Computed values

| crystal | symmetry | system | functional | remark | result | lab value |
|---|---|---|---|---|---|---|
| orthorhombic ordered W0.75Mo0.25S2 | No. 44 | -3% uniaxial strain along [100] | optB88-vdW | - | hole effective mass m_h* harmonically averaged over directions 0.763 m_e; E_strain 12.48 meV/atom; axial stress under uniaxial loading (tensile positive) -7.518 GPa | - |
| orthorhombic Ga5AlP3As3 | No. 25 | -1% uniaxial strain along [001] | HSE06@PBE | - | calculated smallest direct gap 1.979 eV | - |
| orthorhombic HfTi8 | No. 38 | - | DFT (PBEsol) | - | longest center-to-vertex distance in the Hf coordination polyhedron 3.054 Å | - |
| monoclinic Al6Sb5As | No. 6 | -1.5% uniaxial strain along [100] | DFT (PBEsol) | - | calculated smallest direct gap 0.582 eV | - |
| AlAgTe2 | P-421m | - | DFT-LDA | - | mean atomic volume 24.6 Å^3/atom | AlAgTe2 (I-42d): volume 29.31 Å³/atom (diffraction) |
| rhombohedral BaSrTi2O6 | No. 160 | - | PBEsol+U | - | electron effective mass m* 0.83 m_e | - |
| Al2PAs | Cm | - | DFT (PBE) | - | min. optical phonon freq. at Γ (imag. as negative) 80.69 cm^-1 | - |
| rhombohedral NaCr11O17 | No. 160 | - | PBE+U | - | enthalpy of formation -2.17 eV/atom | - |
| trigonal ordered In0.5Ga0.5Sb | No. 156 | - | HSE03 | - | calculated band gap 0.00 eV | In0.5Ga0.5Sb (alloy, F-43m): band gap 0.43 eV |
| Hf3Ti5N8 | Pmmm | -0.8% uniaxial strain along [100] | DFT (PBE) | - | longest center-to-vertex distance in the Hf coordination polyhedron 2.227 Å; mean transverse strain ε_trans 0.133 % | - |
| monoclinic Pb3Hf2TiO9 | No. 6 | - | DFT (r2SCAN) | doubtful | calculated band gap 2.93 eV | - |
| Ni3Pb2S2 | R-3m | - | optB88-vdW | - | enthalpy of formation -0.43 eV/atom | - |